NiSiB2O6 in C2/c was studied in r2SCAN+U, where its shear modulus equals 137 GPa and its Young's modulus equals 340 GPa.

Within hybrid DFT (HSE06), KLaVWO$_6$ in R$\bar{3}$, No. 148 is found to have a largest atomic moment of 1.99 μB, a magnetisation of 0.00 T and a lead of parallel spins over the best other order of -65 meV per magnetic atom.

ScGaSb$_2$ in Pmn2$_1$, No. 31 was studied in r2SCAN+rVV10, where its energy of formation equals -0.65 eV/atom.

PdPS in Pbcn, No. 60 was studied in hybrid DFT (HSE06), where its calculated band gap equals 1.81 eV. In experiments on PdPS (Pbcn), the band gap is 1.45 eV.

Within G₀W₀@r2SCAN, Tm2S3 in P-62m (remark: 4f levels left out) is found to have a least direct gap by G0W0 from r2SCAN of 2.87 eV and an excess of the least direct gap over the band gap by G0W0 from r2SCAN of 0.60 eV.

a (103)-oriented WCoBe surface in Imma, No. 74 was studied in DFT (r2SCAN), where its surface energy equals 3.39 J/m2.

Within r2SCAN+U, CuFeRh$_4$O$_8$ in F$\bar{4}$3m, No. 216 is found to have an energy of formation of -1.05 eV/atom.

Cu$_2$CSe$_3$ in C2, No. 5 was studied in r2SCAN+rVV10, where its energy of formation equals -0.04 eV/atom.

Within DFT (PBEsol), WOsIr in I4$_1$/amd, No. 141 is found to have a volume of 14.5 Å³/atom.

Sr$_2$Mn$_2$O$_5$ in Pbam, No. 55 was studied in r2SCAN+U, where its density equals 5.35 g/cm³ and its energy above competing phases equals -20 meV/atom.

Within DFT (r2SCAN), LiGaAl2As2Se2 in Pmc21 is found to have a net moment of 0.00 μB/atom.

YGeO3 in P21/c was studied in DFT (r2SCAN), where its volume equals 14.5 Å³/atom.